- rhombohedral ordered HgSe0.5Te0.5 (R3m, rhombohedral): DFT-r2SCAN mean atomic volume 32.6 Å3/atom
- Hf4SiGe3S4 (I-42m): DFT (LDA) mean atomic volume 16.4 Å3/atom
- tetragonal TaTiSi2 (P4/mmm, tetragonal): DFT-PBEsol mean atomic volume 14.7 Å3/atom
- cubic titanium dihydride, ε_biax = +1% in the (001) plane: PET-MAD-S 1.6 (machine-learned potential) mean atomic volume 7.3 Å3/atom [experiment: unstrained TiH2 (Fm-3m): volume = 7.25 Å³/atom (diffraction)]
- trigonal ordered In0.5Al0.5P (P3m1, trigonal), ε_biax = -1.6% in the (0001) plane: GFN1-xTB (tight binding) mean atomic volume 23.3 Å3/atom
- rock-salt CsBr (Fm-3m): DFT-PBE mean atomic volume 50.5 Å3/atom
- AlB2-type magnesium diboride (P6/mmm, hexagonal), P = 5 GPa: WC mean atomic volume 9.4 Å3/atom [experiment: MgB2 (P6/mmm) at ambient pressure: volume = 9.68 Å³/atom (diffraction)]
- rock salt zirconium mononitride (Fm-3m, cubic): DFT-PBEsol mean atomic volume 11.8 Å3/atom [experiment: volume = 11.99 Å³/atom (diffraction)]